Calculations on BaV2O6·H2O (P212121) with HSE06+D3 yield a volume of 13.2 Å³/atom. Calculations on LuAu2 (I4/mmm) with r2SCAN0 yield an energy of formation of -0.93 eV/atom. With HSE06 hybrid DFT, we obtain for FeSi2 (Cmce) a theoretical band gap of 1.65 eV. Measurements on it find a band gap of 0.85 eV (β, direct, approximate). Calculations on iron(II) bromide (FeBr2) (P-3m1, no. 164) with r2SCAN+D3 (remark: D3 may have made this false) yield a lattice constant a of 3.738 Å and a lattice constant c of 6.203 Å. When it is measured, a = 3.74 Å (CdI2 type). With BLYP, we obtain for VAu2 (Cmcm, no. 63) an energy of formation of -0.05 eV/atom. With GGA-PBE, we obtain for crocoite (lead chromate) a volume of 15.6 Å³/atom. As measured, PbCrO4 (P21/c) has a volume of 14.67 Å³/atom (diffraction). With RPBE, we obtain for lanthanum copper oxytelluride (LaCuOTe) (P4/nmm, no. 129) a volume of 21.4 Å³/atom. Calculations on Ba2InSbSe5 (Cmc2_1, no. 36) (cell and ions relaxed in r2SCAN+rVV10) with evGW0 yield a theoretical least direct gap of 2.38 eV. Calculations on Cs2SnI6 (Fm-3m) with BLYP (remark: without LO-TO splitting) yield a top optical phonon of 133 cm-1. With rVV10, we obtain for Fe2P (P-62m) a volume of 11.3 Å³/atom. Experimentally, it has a volume of 11.46 Å³/atom (diffraction). Calculations on Zn3As2 (P42/nmc) with revPBE yield an energy of formation of -0.14 eV/atom. Experiment gives it a formation enthalpy of -136 kJ/mol, or -0.282 eV/atom. With PET-MAD (a learned potential that was trained on r2SCAN), at its own relaxed structure and not DFT's, we obtain for titanium tetrabromide (TiBr4) (Pa-3, no. 205) an energy of formation of -1.38 eV/atom. Measurements on TiBr4 (Pa-3) find a formation enthalpy of -619.7 kJ/mol, or -1.285 eV/atom (298 K). Calculations on Cd4As2Br3 (Pa-3, no. 205) with B3LYP yield a theoretical band gap of 1.93 eV. With GGA-PBEsol, we obtain for CePt (Cmcm, no. 63) a spin moment of Ce of 0.36 μB. Calculations on demicheleite-(Cl) (BiSCl) (Pnma) (on the r2SCAN+rVV10 structure) with CAM-B3LYP yield a theoretical least direct gap of 5.22 eV. Measurements on it find a band gap of 1.89 eV (experimental value quoted from Springer Materials). Calculations on CsSc(SeO3)2 (Pnma) (on the r2SCAN structure) with PBEsol-1/2 yield a theoretical band gap of 5.66 eV. When CsSc(SeO3)2 (Pnma) is measured, the optical gap is 5.2 eV (298 K, UV-vis diffuse reflectance). With BEEF-vdW, we obtain for black orthorhombic cesium lead iodide a theoretical band gap of 1.99 eV. Calculations on SnGeS3 (P2_1/c, no. 14) with PBE+D3 yield a volume of 23.9 Å³/atom. Experiment gives it a volume of 24.47 Å³/atom (diffraction). With PBE+D3, we obtain for T′-phase neodymium cuprate (remark: 4f moments left out) a net moment of 0.00 μB/atom. With AM05, we obtain for 2H-molybdenum diselenide (P6_3/mmc, no. 194) (remark: it relaxed far from the starting structure) an energy of formation of -0.72 eV/atom. In experiments on it, the formation enthalpy is -234.4 kJ/mol (298 K, fluorine combustion calorimetry). Calculations on Cs2Ag2TiS4 (P4_2/mcm, no. 132) (cell and ions relaxed in r2SCAN+rVV10) with CAM-B3LYP yield a theoretical band gap of 5.04 eV. In the lab, it shows a band gap of 2.44 eV (optical absorption). Calculations on spherocobaltite (cobalt carbonate) with GGA-PBEsol yield a lattice constant a of 4.614 Å and a lattice constant c of 14.618 Å. When it is measured, a = 4.658, c = 14.958 Å (calcite type (cobalticalcite), 299 K, X-ray diffraction). With BEEF-vdW, we obtain for BaB6 (Pm-3m) a lattice constant a of 4.273 Å. In experiments on it, a = 4.28 Å (CaB6 type, X-ray diffraction). Calculations on manganese tetraboride (MnB4) (P2_1/c, no. 14) with vdW-DF3-opt2 yield a lattice constant a of 5.423 Å, a lattice constant b of 5.342 Å, a lattice constant c of 5.456 Å and a cell angle β of 114.88 degrees. Experimentally, MnB4 (P21/c) has a = 5.476, b = 5.367, c = 5.502 Å (monoclinic, Peierls-distorted, single crystal, 300 K, P21/c setting, single-crystal X-ray diffraction, on the paper's own axes). Calculations on cubic copper nitride (geometry optimized with r2SCAN) with B3LYP yield a theoretical least direct gap of 2.15 eV. In the lab, Cu3N (Pm-3m) shows a smallest direct gap of 1.9 eV (direct Tauc gap, N-rich film sputtered in N2+Ar at 5.0 Pa, surface oxidised, transmission). With PBE+D3, we obtain for A15 Nb3Au a spin moment of Nb of 0.00 μB. Calculations on α-molybdenum disilicide (I4/mmm, no. 139) with vdW-DF2 yield a volume of 14.4 Å³/atom. In experiments on it, the volume is 13.42 Å³/atom (diffraction). Calculations on BaSm2CuO5 (Pnma) with r2SCAN0 (remark: 4f levels left out) yield a theoretical least direct gap of 5.20 eV. With r2SCAN meta-GGA, we obtain for CuCd(SeO3)2 (P2_1/c, no. 14) (remark: in its own antiferromagnetic order) a net moment of 0.00 μB/atom. Calculations on cubic nickel diselenide with HSE06+D3 (remark: D3 may have made this false) yield a theoretical band gap of 0.96 eV. With vdW-DF2, we obtain for Cu2MnIn (Fm-3m, no. 225) a volume of 16.4 Å³/atom. Measurements on it find a volume of 14.80 Å³/atom (diffraction). Calculations on hcp cobalt with rev-vdW-DF2 yield a longitudinal speed of sound of 6.41 km/s, a transverse speed of sound of 3.50 km/s and a Debye temperature of 527 K. Measurements on it find a longitudinal speed of sound of 5730 m/s (hcp, 293 K), a transverse speed of sound of 3.1 km/s (293 K) and a Debye temperature of 385 K (hexagonal, mean value).